Au6CdZrSe6 (R3)
functional: PBE0@PBE
calculated band gap E_g: 1.8 eV

2H ε-gallium monoselenide, atomically thin sheet, N = 3 layers
functional: HSE06@PBE
calculated band gap E_g: 1.9 eV
measured: GaSe (monolayer, P-6m2): band gap = 3.5 eV (monolayer, film, scanning tunnelling spectroscopy)